DFT results

tellurium (Te) (space group #5) / DFT-PBEsol / Hill-averaged shear modulus G$_{H}$ 23.58 GPa / E$_{VRH}$ 58.23 GPa / Poisson's ratio (Voigt–Reuss–Hill average) 0.235 / polycrystalline longitudinal sound velocity 3.206 km s⁻¹ / S-wave velocity of the polycrystalline material 1.887 km s⁻¹ / elastic Debye temperature θ$_{D}$ 196.1 K; vs observed: Te (P3121): Young's modulus 41 GPa; Te (P3221): transverse speed of sound 1.41 km/s (polycrystal, 98% dense, ultrasonic pulse-echo); Te (hexagonal, P3121): Poisson's ratio 0.33, longitudinal speed of sound 2610 m/s (293 K); Te (trigonal, P3121): shear modulus 16 GPa, Debye temperature 153 K
Ca$_{2}$CuO$_{2}$Br (space group #166) / DFT-PBEsol / Hill-averaged shear modulus G$_{H}$ 24.91 GPa / E$_{VRH}$ 66.03 GPa / single-crystal elastic constant C11 102.6 GPa / single-crystal elastic constant C12 49.58 GPa / single-crystal elastic constant C13 38.02 GPa
fluorite-type cobalt disilicide (space group #225) / DFT-r2SCAN / Hill-averaged shear modulus G$_{H}$ 86.41 GPa / E$_{VRH}$ 226.6 GPa / single-crystal elastic constant C11 279.9 GPa / single-crystal elastic constant C12 160.5 GPa / single-crystal elastic constant C44 110.7 GPa / Poisson's ratio (Voigt–Reuss–Hill average) 0.311; vs observed: Young's modulus 160 GPa, C11 225 GPa (single crystal, 298 K, ultrasonic), C12 138 GPa (single crystal, 298 K, ultrasonic), C44 84 GPa (single crystal, 298 K, ultrasonic)
ordered Hf$_{0.5}$Zr$_{0.5}$Co$_{2}$ (space group #216) / MACE-MPA-0 (machine-learned potential) / Hill-averaged shear modulus G$_{H}$ 47.38 GPa / E$_{VRH}$ 130.4 GPa / single-crystal elastic constant C11 229.0 GPa / single-crystal elastic constant C12 147.8 GPa / single-crystal elastic constant C44 52.55 GPa / Poisson's ratio (Voigt–Reuss–Hill average) 0.376